Calculated properties

When orthorhombic Ba2ZnS3 [Pnma, no. 62] (-0.8% biaxial strain in the (001) plane) is calculated with optB88-vdW, the theoretical smallest direct gap is 2.023 eV. Experiment gives unstrained Ba2ZnS3 (Pnma) a band gap of 3.18 eV (powder, optical absorption spectrum).

We ran rev-vdW-DF2 on Mo3S4Se2 [Cm] (-1.5% biaxial strain in the (001) plane) (remark: doubtful) and found that its mean electron effective mass is 0.61 electron masses.

We ran PBE0 on tetragonal HfTiO4 (hafnium titanate) [P-4m2, no. 115] and found that its theoretical band gap is 4.66 eV. In the lab, HfTiO4 (orthorhombic, Pbcn) shows an optical gap of 3.42 eV (film, as deposited, indirect allowed transition, XPS Hf:Ti 0.48:0.52, optical absorption).

When tetragonal TlPbBr3 [I4/mcm, no. 140] is calculated with PET-OMAD-S (machine-learned potential), the lowest optical phonon at the zone centre (negative if imaginary) is -40.19 cm⁻¹.

When rhombohedral Ni4Sn [R-3m, no. 166] is calculated with DFT-PBEsol, the net magnetic moment is 0.33 μB per atom.

When tetragonal Co4Ni5In [P4/mmm, no. 123] is calculated with MACE-MPA-0 (machine-learned potential), the formation energy is 0.13 eV per atom.

When trigonal Hf3Ta2AlC2 [P3m1, no. 156] is calculated with DFT-HSE06 (remark: doubtful: it includes the strain energy of another functional's geometry), the formation energy is -0.58 eV per atom.

When hexagonal GdF3 (gadolinium trifluoride) [P63/m, no. 176] is calculated with DFT-r2SCAN, the volume is 14.1 Å³ per atom.